- Fe3Al2Ge (P-3m1), on the lattice of Fe3Al2Si: PBEsol (remark: without LO-TO splitting) highest Γ-point phonon frequency 407 cm^-1
- Ba₂As (#139): PET-MAD-S 1.6 (machine-learned potential) (remark: without LO-TO splitting) highest Γ-point phonon frequency 137 cm^-1
- Sc₃S₂ (#166), +4.5% [112̄0]/[0001] shear strain: PET-OMat-S (machine-learned potential) (remark: without LO-TO splitting) highest Γ-point phonon frequency 341 cm^-1
- Ga₃BP₄ (#38): PBEsol (remark: without LO-TO splitting) highest Γ-point phonon frequency 614 cm^-1
- ordered Si₀.₇₅Ge₀.₂₅O₂ (#47): PBEsol (remark: without LO-TO splitting) highest Γ-point phonon frequency 912 cm^-1
- NiIr₂ (#164), [112̄0] axis strained uniaxially by +1%: HSE06 (remark: without LO-TO splitting) highest Γ-point phonon frequency 262 cm^-1
- Mg3BN3 (P4/mmm): PET-OMAD-S (machine-learned potential) (remark: without LO-TO splitting) highest Γ-point phonon frequency 1739 cm^-1
- GaHf₂C (#166), +1.5% strain along the [112̄0] axis, no transverse cell relaxation: PBEsol (remark: without LO-TO splitting) highest Γ-point phonon frequency 604 cm^-1
- Al₄CuRh₃ (#123): MACE-MPA-0 (machine-learned potential) (remark: without LO-TO splitting) highest Γ-point phonon frequency 349 cm^-1
- YCl (R-3m): PBEsol (remark: without LO-TO splitting) highest Γ-point phonon frequency 275 cm^-1
- K2NiF4-type Rb2ZnF4 (I4/mmm): PBEsol (remark: without LO-TO splitting) highest Γ-point phonon frequency 360 cm^-1
- HfBa₂S₄ (#139), (001)-plane biaxial strain: -2.25%, cell clamped out of plane: PBEsol (remark: without LO-TO splitting) highest Γ-point phonon frequency 424 cm^-1
- Zn₂SeCl₂ (#164), using the Zn₂SCl₂ cell parameters: rVV10 (remark: without LO-TO splitting) highest Γ-point phonon frequency 268 cm^-1
- Ba₂PCl (#166): PBEsol (remark: without LO-TO splitting) highest Γ-point phonon frequency 223 cm^-1
- chalcostibite CuSbS₂, (001)-plane biaxial strain: -2.4%, cell clamped out of plane: r²SCAN (remark: without LO-TO splitting) highest Γ-point phonon frequency 360 cm^-1; vs experiment: CuSbS2 (orthorhombic chalcostibite, Pnma): highest zone-centre phonon = 332 cm⁻¹ (film, Raman spectroscopy)
- Ag₃SO₄F (#215), 8 GPa: HSE06 (remark: without LO-TO splitting) highest Γ-point phonon frequency 1125 cm^-1